Simulation summary

Within r²SCAN+rVV10, B9O13Cl (space group C2, monoclinic) is found to have a magnetic moment of 0.00 μB per atom.
Ce2Mn2Cu6Al9 (space group R-3m, rhombohedral) was studied in r²SCAN, where its crystallographic density D_x equals 5.66 g/cm³, its crystal binding energy relative to isolated atoms equals 4.03 eV per atom and its Fermi-level density of states equals 0.70 per eV per atom.
Within r²SCAN, PaAl2 (space group I41/amd, tetragonal) is found to have a formation energy of -0.20 eV per atom.
Sr3CoO5 (space group I4/mcm, tetragonal) was studied in r²SCAN, where its magnetic moment equals 0.00 μB per atom.
LaAs2 (lanthanum diarsenide) (space group P-1, triclinic) was studied in r²SCAN, harmonic, where its lowest Γ-point optical phonon frequency (r2SCAN, negative if imaginary) equals 51 1/cm, its highest zone-centre mode frequency from r²SCAN, neglecting LO–TO splitting equals 254 1/cm, its lowest cell-doubling phonon frequency (r2SCAN, negative if imaginary) equals 25 1/cm, its frequency of the most unstable phonon mode from r2SCAN (negative, or 0 if all modes are stable) equals 0 1/cm, its highest r2SCAN phonon frequency equals 254 1/cm and its phonon DOS centroid (r2SCAN) equals 130 1/cm.
Na4AgBr5 (space group R-3m, rhombohedral) was studied in HSE06, where its calculated minimum direct band gap equals 4.05 eV.
Within r²SCAN, CsMgSb (space group P63/mmc, hexagonal) is found to have a formation energy of -0.63 eV per atom.
Within r²SCAN, Ru3Ge3As4 (space group Im-3m, cubic) is found to have a magnetic moment of 0.00 μB per atom.
HfNbGaC (space group R-3m) was studied in r²SCAN, where its magnetic moment equals 0.00 μB per atom.
Within r²SCAN, La4GdS4Cl (space group C2/m, monoclinic) is found to have a K_0 of 79 GPa.
LiMgVF7 (space group P1, triclinic) was studied in r²SCAN+U (remark: the magnetic order is undecided), where its largest atomic magnetic moment equals 0.77 μB, its magnetization equals 0.11 T and its lowest energy among non-FM spin configurations, referenced to FM equals 0.0 meV per magnetic atom.
Measurements on PbS (Fm-3m) find a cohesive energy of 574.2 kJ/mol (standard enthalpy of atomisation at 298 K). Measurements on PbS (cubic, Fm-3m) find a density of 7.6 g/cm³ (298 K). PbS (lead sulfide) (space group I41/a, tetragonal) was studied in GGA-PBE, where its crystallographic density D_x equals 4.30 g/cm³, its formation energy ΔE_cp relative to the most competing phases equals 132 meV per atom and its crystal binding energy relative to isolated atoms equals 3.42 eV per atom.
Experimentally, AuZn (Pm-3m) has a volume of 16.23 Å³/atom (diffraction). β′-AuZn was studied in r²SCAN, where its V/N equals 15.6 Å^3/atom.
Experimentally, AgAuTe4 (P2/c) has a volume of 27.81 Å³/atom (diffraction). Within vdW-DF3-opt2, sylvanite (AgAuTe4) is found to have a V/N of 27.9 Å^3/atom.
LaTaSiO6 (space group C2221, orthorhombic) was studied in GGA-PBE, where its V/N equals 14.3 Å^3/atom.
Within r²SCAN+rVV10, CsGeBr3 (space group P212121) is found to have a magnetic moment of 0.00 μB per atom.